1. hexagonal GaInSc₂Zr₂ [P6̄m2]: DFT (PBE) formation energy referenced to the P6̄m2 phases of Sc₄InGa and Zr₄InGa 90.84 meV per atom
2. orthorhombic In₂NAs [Pmn2₁], (100) surface plane, 7.8 Å thin film: DFT (r2SCAN) specific surface energy 0.42 J m-2
3. 1T-SnSe₂, free-standing 2D crystal, number of layers: 2: HSEsol computed energy band gap 1.23 eV; vs lab value: bulk SnSe2 (P-3m1): band gap = 1.02 eV
4. BaAg2SnSe4 [I222], (001) surface, 4.3 Å film: DFT (PBE) valence band maximum below the vacuum level 5.56 eV
5. NaCl-type GdSb, neutral gadolinium self-interstitial, simulation box of 32 atoms: DFT (r2SCAN) (remark: doubtful) density of states N(E) averaged over approximately EF ± 0.4 eV 0.263 states/eV per atom, electron spin polarization in an energy window around EF 44.01 %
6. GeBi2S2Te2 [R3m]: rVV10 (remark: without LO-TO splitting) highest-frequency Γ mode without LO–TO splitting 221 cm⁻¹
7. CsCl-type HgLi, gold substituting for mercury, 1-in-16 replacement: SCAN density of states N(E) averaged over approximately EF ± 0.4 eV 0.297 states/eV per atom
8. PtPd3Ni2Si3 [Amm2]: DFT (r2SCAN) density of states N(E) averaged over approximately EF ± 0.2 eV 0.205 states/eV per atom
9. rhombohedral Sn₂RbP₃O₁₂ [R3̄], indium substituting for tin (site 2 of 2), 1-in-4 replacement: DFT (PBEsol) net spin magnetic moment per cell 1 μB, maximum atom-resolved spin moment 0.060 μB
10. HfCoSi [F-43m]: DFT (PBE) elastic constant C11 248.0 GPa, elastic constant C12 112.9 GPa, elastic constant C44 40.36 GPa, νH 0.358, vL (polycrystal) 4.962 km s⁻¹, speed of sound (shear waves, polycrystal) 2.336 km s⁻¹
11. monoclinic Ga₃TeSe₂ [Cm], free-standing 2D crystal, number of layers: 2: PBE+D3(BJ) average distance from each atom to its closest neighbor 2.496 Å, vertical distance between the top and bottom atoms 13.34 Å, average interlayer spacing 8.125 Å
12. CuGaIBr3 [Cm]: DFT (LDA) (remark: doubtful: it includes the strain energy of another functional's geometry) enthalpy of formation -0.76 eV per atom
13. GaAlAsSb [R3m]: DFT (PBEsol) elastic constant C13 30.85 GPa, elastic constant C33 121.0 GPa, elastic constant C44 30.09 GPa
14. tetragonal NbTaHfC₃ [I4mm], tin substituting for niobium, 1-in-5 replacement: DFT (r2SCAN) ΔE_sub 5.38 eV
15. trigonal W₂ReO₉ [P3̄m1]: TPSS (remark: doubtful: it includes the strain energy of another functional's geometry) enthalpy of formation -1.88 eV per atom
16. cubic Ir₃Hf [Pm3̄m], yttrium substituting for hafnium, 1-in-8 replacement: DFT (LDA) density of states N(E) averaged over approximately EF ± 0.4 eV 0.746 states/eV per atom
17. cubic Sn [Fm3̄m], (110) surface plane, 8.5 Å thin film: DFT (PBE) specific surface energy 0.33 J m-2; vs lab value: Sn (I41/amd): mean surface energy = 0.673 J/m² (at melting point, in vacuum, zero creep)
18. trigonal ordered Sc₀.₅Al₀.₅N [P3m1], (112̄0) surface plane, 5.0 Å thin film: DFT (PBE) valence band maximum below the vacuum level 4.10 eV
19. cubic PtLi₂Sb [F4̄3m], bismuth substituting for antimony, 1-in-8 replacement: DFT (PBE) density of states N(E) averaged over approximately EF ± 0.4 eV 0.299 states/eV per atom
20. γ-InSe [R3m], free-standing 2D crystal, number of layers: 1: HSE06@PBE CBM depth below vacuum 4.09 eV; vs lab value: InSe (layered, R3m): electron affinity = 4.45 eV (few layers)
21. trigonal Al₂Mo₃Ta₃C₄ [P3m1], niobium substituting for molybdenum (site 3 of 3), 16.7% Nb doping: DFT (PBEsol) lattice constant a 3.056 Å, lattice parameter c 18.81 Å, mean distance between the dopant and its 3 nearest neighbours 2.179 Å, relative change in mean atomic volume 0.732 %
22. monoclinic W₃NbTe₈ [Pm], tin substituting for niobium, 1-in-4 replacement: MACE-MPA-0 (machine-learned potential) (remark: doubtful: it includes the strain energy of another functional's geometry) ΔE_sub 2.21 eV
23. rhombohedral ordered In₀.₄Al₀.₆Sb [R3m], (112̄0) surface plane, 8.9 Å thin film: DFT (PBEsol) specific surface energy 0.51 J m-2
24. LiBeIrCu [F-43m], Ni substituting for Ir, 25% Ni: DFT (LDA) (remark: doubtful) density of states N(E) averaged over approximately EF ± 0.4 eV 0.287 states/eV per atom